{"formula": "trigonal CaGeSeO6", "sg": "P312, No. 149", "xc": "DFT (PBEsol)", "bulk modulus [GPa]": 121}
{"formula": "orthorhombic CoAu2In", "sg": "Pmmm, No. 47", "xc": "r2SCAN meta-GGA", "remark": "doubtful: it relaxed to a cell whose proportions differ from the given one's by over 8%", "volume [Å³/atom]": 17}
{"formula": "monoclinic BaMg2AsBi", "sg": "Cm, No. 8", "case": "Cm-ordered, unlike-pair fraction 61%", "xc": "DFT (PBEsol)", "calculated band gap [eV]": 0.8}
{"formula": "C4H4GaI3N2", "sg": "P-1", "case": "-3.6% biaxial strain in the (010) plane", "xc": "rVV10", "remark": "doubtful", "hole mass (harmonic mean over directions) [m_e]": 1.327}
{"formula": "tetragonal NbTaGe", "sg": "P4/nmm, No. 129", "xc": "r2SCAN meta-GGA", "volume [Å³/atom]": 17}
{"formula": "Sr8SnPbO12", "sg": "R-3", "xc": "DFT (PBEsol)", "volume [Å³/atom]": 16}
{"formula": "tetragonal ScTiPd6", "sg": "P4/mmm, No. 123", "xc": "r2SCAN meta-GGA", "formation energy [eV/atom]": -0.8}
{"formula": "Be3Hg3SeTe5", "sg": "P3m1", "xc": "DFT (PBEsol)", "lowest optical phonon at the zone centre (negative if imaginary) [cm⁻¹]": 14.70}
{"formula": "monoclinic Sr2CaCoS6", "sg": "P21/c, No. 14", "case": "fixed Sr2CaIrS6 cell", "xc": "r2SCAN+rVV10", "largest spin moment on one atom [μB]": 1.106}
{"formula": "Ba3InO", "sg": "Pm-3m", "xc": "r2SCAN meta-GGA", "formation energy [eV/atom]": -1.4}
{"formula": "cubic CaH2", "sg": "Fm-3m, No. 225", "xc": "r2SCAN meta-GGA", "median energy of the optical transitions [eV]": 6.759, "energy relative to the P63/mmc structure [meV/atom]": -35.14}
{"formula": "RbYbS2", "sg": "P63/mmc", "xc": "DFT (PBEsol)", "volume [Å³/atom]": 25, "experiment": "RbYbS2 (R-3m): volume 26.11 Å³/atom (293 K, diffraction)"}
{"formula": "monoclinic HfTa2TiO8", "sg": "P2/m, No. 10", "xc": "r2SCAN meta-GGA", "shortest distance from Hf to its first shell of neighbours [Å]": 2.057, "longest distance from Hf to its first shell of neighbours [Å]": 2.093}
{"formula": "orthorhombic MoTiSe4", "sg": "Cmmm, No. 65", "xc": "DFT (PBEsol)", "density of states within about 0.2 eV of the Fermi level [states/eV per atom]": 0.737}
{"formula": "tetragonal Rh8Ag", "sg": "I4/mmm, No. 139", "case": "fixed Pt8Ag cell", "xc": "r2SCAN meta-GGA", "density of states within about 0.2 eV of the Fermi level [states/eV per atom]": 1.505}
{"formula": "B2 PuSe", "xc": "BLYP", "remark": "without LO-TO splitting", "highest zone-center phonon [cm-1]": 82}
{"formula": "rhombohedral AuNCO", "sg": "R-3, No. 148", "xc": "r2SCAN+D3(BJ)", "remark": "doubtful", "electron effective mass [m_e]": 1.46}
{"formula": "HfZr3Co4Pt4In4", "sg": "P-43m", "xc": "DFT (PBEsol)", "formation energy [eV/atom]": -0.5}
{"formula": "hexagonal MoSi2", "case": "+1.5% axial strain in the [0001] direction", "xc": "HSE06 hybrid DFT", "mean transverse strain [%]": -0.378}
{"formula": "rhombohedral Cd3Zn2STe4", "sg": "R3m, No. 160", "xc": "HSE06 hybrid DFT", "formation energy [eV/atom]": -0.6}
{"formula": "S2As2O9", "sg": "P21/c", "case": "at 0.5 GPa", "xc": "HSE06+D3(BJ)", "remark": "doubtful: the result may have an error that comes from the set-up or the analysis", "electron effective mass [m_e]": 1.64}
{"formula": "orthorhombic Zr2I5Cl", "sg": "Amm2, No. 38", "xc": "PET-OMat-S+D3(BJ) (machine-learned potential)", "shear modulus (Hill average) [GPa]": 8.37, "Young's modulus (Hill average) [GPa]": 20.89, "Poisson's ratio (Hill average)": 0.248}
{"formula": "monoclinic Al5BNP3As2", "sg": "Pm, No. 6", "case": "under biaxial strain of +1% in the (100) plane", "xc": "HSE06 hybrid DFT", "calculated band gap [eV]": 0.7}
{"formula": "HfW3Se5Te3", "sg": "P3m1", "xc": "r2SCAN+rVV10", "density of states within about 0.4 eV of the Fermi level [states/eV per atom]": 0.447}